According to HSE06@PBE, a free-standing 2D crystal of alpha-SnSe [Pnma] (1 ML) has an electron affinity of 3.2 eV. In the lab, SnSe (orthorhombic (GeS-type, Pnma)) shows an electron affinity of 4.03 eV ((100) face, photoemission plus optical absorption). At the PBE+D3(BJ) level, a free-standing 2D crystal of VSSe [P6$_3$mc] (1 ML) (remark: doubtful) shows an electron affinity of 5.8 eV. At the r²SCAN level, the (10-10) surface of Rb2LiRhCl6 [P-3m1] (17.9 Å film) shows an electron affinity of 3.5 eV. According to LDA, the (110) facet of cubic InN (3.5 Å thick) has an electron affinity of 4.6 eV. In the lab, InN (P63mc) shows an electron affinity of 5.8 eV (approximate value). At the GGA-PBEsol level, the (100) facet of ordered Hf$_{0.5}$Ti$_{0.5}$O$_2$ [I$\bar{4}$m2] (3.9 Å thick) shows an electron affinity of 3.6 eV. At the GGA-PBE level, the (001) facet of CdSb$_4$ [P2$_1$/c] (13.6 Å thick) shows an electron affinity of 4.6 eV. According to GGA-PBE, the (010) facet of GaAl$_2$P$_2$As [Imm2] (11.7 Å thick) has an electron affinity of 4.2 eV. At the GGA-PBE level, a free-standing 2D crystal of ordered In$_{0.5}$Al$_{0.5}$Se shows an electron affinity of 4.2 eV. According to LAK, a free-standing 2D crystal of ordered PtSe$_{0.25}$S$_{1.75}$ (remark: doubtful) has an electron affinity of 4.7 eV. At the HSE06@PBE level, a (110)-cut slab of InAs (~9 Å thick, outermost As replaced by Sb) shows an electron affinity of 3.6 eV. According to GGA-PBE, the (010) facet of VNbO$_5$ [Cm] (9.2 Å thick) has an electron affinity of 5.1 eV. According to GGA-PBEsol, the (11-20) surface of In2GaAs3 [P3m1] (6.3 Å film) has an electron affinity of 4.7 eV. At the GGA-PBE level, the (100) surface of θ-Al2O3 [C2/m] (11.6 Å film) shows an electron affinity of 2.7 eV. In experiments on Al2O3 (phase not stated), the electron affinity is 1.92 eV. According to HSEsol, a sheet of Hf2Sn2Se3S5 [Cm] (1 layer) (remark: doubtful) has an electron affinity of 6.2 eV. At the GGA-PBEsol level, the (010) facet of ZnPbS$_2$ [Cm] (3.7 Å thick) shows an electron affinity of 3.0 eV. According to PW91, a nanosheet of AlCl3 has an electron affinity of 2.4 eV.